{"formula": "FePt₂Ni", "sg": "P4/mmm, tetragonal", "xc": "EAM (force field)", "volume per atom [Å³ per atom]": 12.7}
{"formula": "Hf₃TaNb₂C₆", "sg": "P3̄m1, trigonal", "case": "under biaxial strain of -1.2% in the (112̄0) plane", "xc": "PBE", "average DOS within approximately ±0.4 eV of the Fermi level [states/eV per atom]": 0.288, "energy relative to the unstrained structure [meV per atom]": 7.396, "mean in-plane stress (negative in compression) [GPa]": -7.766}
{"formula": "RuCoAl2", "sg": "P4/mmm", "xc": "SCAN", "remark": "doubtful: it includes the strain energy of another functional's geometry", "E_f [eV per atom]": -0.77}
{"formula": "TaNb₂S₆", "case": "two-dimensional (2D) nanosheet, in the unit cell of TaNb₂Se₆", "xc": "PBE", "average nearest-neighbour interatomic distance [angstrom]": 2.473, "thickness d from the bottommost to the topmost atom [angstrom]": 3.135, "S-site bond length averaged over the 3 nearest neighbours [angstrom]": 2.510}
{"formula": "NbP", "sg": "I41md", "xc": "PBE", "bulk modulus B [GPa]": 189, "experiment": "bulk modulus 207 GPa (synchrotron XRD in a diamond anvil cell)"}
{"formula": "K₂PdCl₄", "sg": "P4/mmm, tetragonal", "case": "+1.5% biaxial (001) strain at constant perpendicular cell length", "xc": "rev-vdW-DF2", "energy relative to the unstrained structure [meV per atom]": 1.564, "mean in-plane stress (negative in compression) [GPa]": 0.563}
{"formula": "IrMoO5", "sg": "Amm2", "xc": "PBE", "average DOS within approximately ±0.2 eV of the Fermi level [states/eV per atom]": 0.260}
{"formula": "LaIr₅", "sg": "P6/mmm, hexagonal", "xc": "revTPSS", "volume per atom [Å³ per atom]": 17.5, "experiment": "volume 17.68 Å³/atom (diffraction)"}
{"formula": "BaInBi", "sg": "P6₃/mmc, hexagonal", "xc": "WC", "lowest optical phonon frequency at Γ (imaginary shown as negative) [1/cm]": -52.75}
{"formula": "PdIn", "sg": "Pm3̄m, cubic", "xc": "PBE", "volume per atom [Å³ per atom]": 18.0}
{"formula": "YSi₂TaO₈", "sg": "I4̄m2, tetragonal", "xc": "PBE", "bulk modulus B [GPa]": 200}
{"formula": "Mo2TeS3", "sg": "Cm", "case": "+1% uniaxial strain along [001]", "xc": "LDA", "remark": "doubtful", "me* [m_e]": 0.58}
{"formula": "ordered TiSi₀.₇₅Ge₀.₂₅", "sg": "P2/m, monoclinic", "case": "under biaxial strain of +1% in the (100) plane", "xc": "r2SCAN", "volume per atom [Å³ per atom]": 15.0}
{"formula": "HgSnBi₂", "sg": "R3m, rhombohedral", "xc": "PET-OMat-S (machine-learned potential)", "volume per atom [Å³ per atom]": 40.6}
{"formula": "Ti", "sg": "Im3̄m, cubic", "xc": "r2SCAN", "volume per atom [Å³ per atom]": 17.2, "experiment": "volume 17.68 Å³/atom (298 K, diffraction)"}
{"formula": "Al₃P₂As", "sg": "Imm2, orthorhombic", "xc": "r2SCANh+D4", "calculated Eg (direct) [eV]": 2.405}
{"formula": "AgNbO3", "sg": "Fd-3m", "xc": "r2SCAN+D3(BJ)", "me* [m_e]": 0.46}
{"formula": "W₂CrAlN₂", "sg": "P4mm, tetragonal", "case": "under biaxial strain of -1.5% in the (001) plane", "xc": "SevenNet-0 (machine-learned potential)", "remark": "doubtful: it relaxed to a cell whose proportions differ from the given one's by over 8%", "volume per atom [Å³ per atom]": 10.6}
{"formula": "CaPd2P2", "sg": "I4/mmm", "case": "+3% biaxial strain in the (001) plane", "xc": "PBEsol", "cell length a [angstrom]": 4.239, "lattice parameter c [angstrom]": 9.354, "mass density [g/cc]": 6.221, "average nearest-neighbour interatomic distance [angstrom]": 2.489, "shortest P nearest-neighbour distance [angstrom]": 2.188, "longest center-to-vertex distance in the P coordination polyhedron [angstrom]": 2.458, "experiment": "unstrained CaPd2P2 (ThCr2Si2 type, I4/mmm): a = 4.145 Å (X-ray powder diffraction)"}
{"formula": "Sn2GeSi3N8", "sg": "Pm", "case": "-3% biaxial strain in the (010) plane, other dimensions held", "xc": "PBE0@PBE", "calculated VBM–CBM gap [eV]": 4.21}
{"formula": "In2SeS", "case": "sheet, +1.2% biaxial strain in its plane", "xc": "PET-MAD-S 1.6 (machine-learned potential)", "energy relative to the unstrained structure [meV per atom]": 2.289, "average in-plane stress σ2D (+ tensile, − compressive) [N/m]": 0.877}
{"formula": "ordered CdSe₀.₃₇₅Te₀.₆₂₅", "sg": "Pm, monoclinic", "case": "Pm ordering, 33% unlike pairs", "xc": "LDA", "E − E(Pm order, 46% unlike pairs) [meV per atom]": -0.574}
{"formula": "wurtzite InAs", "xc": "r2SCAN", "remark": "without LO-TO splitting", "highest Γ-point phonon frequency [1/cm]": 212, "experiment": "InAs (P63mc): highest zone-centre phonon 217.2 cm⁻¹ (nanostructure, 78 K, Raman scattering)"}
{"formula": "TiSiO₄", "sg": "P2, monoclinic", "case": "uniaxially strained by -3% along [001]", "xc": "HSE06", "calculated Eg (direct) [eV]": 5.821}